DFT results

* Sr2NiWO6 in I4/m, (100) surface: r²SCAN+U E_surf 1.2 J/m^2
* CO₂ in #167: r²SCAN+rVV10 bulk modulus B_0 11 GPa [experiment: CO2 (Pa-3): bulk modulus 8 GPa (from measured speeds of sound)]
* AgY₄ in #87: DFT (r2SCAN) net spin moment 0.0 Bohr magnetons per atom
* BiS₃Sc in #11, (101̄) face: the study of adsorption in HSE06 (starting from r²SCAN+rVV10's structures) energy of oxygen adsorption with the Heyd–Scuseria–Ernzerhof (HSE06) functional 1.54 eV, energy of sulfur adsorption with the Heyd–Scuseria–Ernzerhof (HSE06) functional 0.43 eV, ΔΔE_ads(O − S) from HSE06 hybrid DFT 1.11 eV